Computed values

Formula; Symmetry; Case; Theory; Result; lab value
Ca2Pt5AuAl4; #65; -; r²SCAN-L; atomic volume 18.2 A^3/atom; -
Sn2GeSSe5; P3m1; +3.6% shear strain between [11-20] and [1-100]; HSE06+D3(BJ); calculated E_g 0.52 eV; -
VH (vanadium monohydride); #66; -; r²SCAN+rVV10; atomic volume 7.8 A^3/atom; -
Hf3S4Te2; #12; -2% (100) biaxial strain; r²SCAN+D3(BJ); "density of states within about 0.2 eV of the Fermi energy 0.132 states/eV per atom; strain-induced change in total energy 4.051 meV atom⁻¹; average of the two in-plane principal stresses (tension taken as positive) -1.172 GPa"; -
Nb3Au2; #139; -1.2% (001) biaxial strain; MACE-MPA-0 (machine-learned potential); atomic volume 17.8 A^3/atom; unstrained Nb3Au2 (I4/mmm): volume = 17.34 Å³/atom (diffraction)
ZrIrZnIn; #216; [110] axis strained uniaxially by +2%; DFT (r2SCAN); "density of states within about 0.2 eV of the Fermi energy 0.172 states/eV per atom; avg. Fermi velocity v_F 2.561 10⁵ m/s; strain-induced change in total energy 1.036 meV atom⁻¹; uniaxial tensile stress (negative in compression) 1.210 GPa"; -
SrHfIrAl; #216; -; DFT (r2SCAN); conduction-band effective mass 0.75 m_e; -
SrCdAsI; #166; +1% (0001) biaxial strain; PET-OMat-S+D3(BJ) (machine-learned potential); "strain-induced change in total energy 1.279 meV atom⁻¹; average of the two in-plane principal stresses (tension taken as positive) 0.624 GPa"; -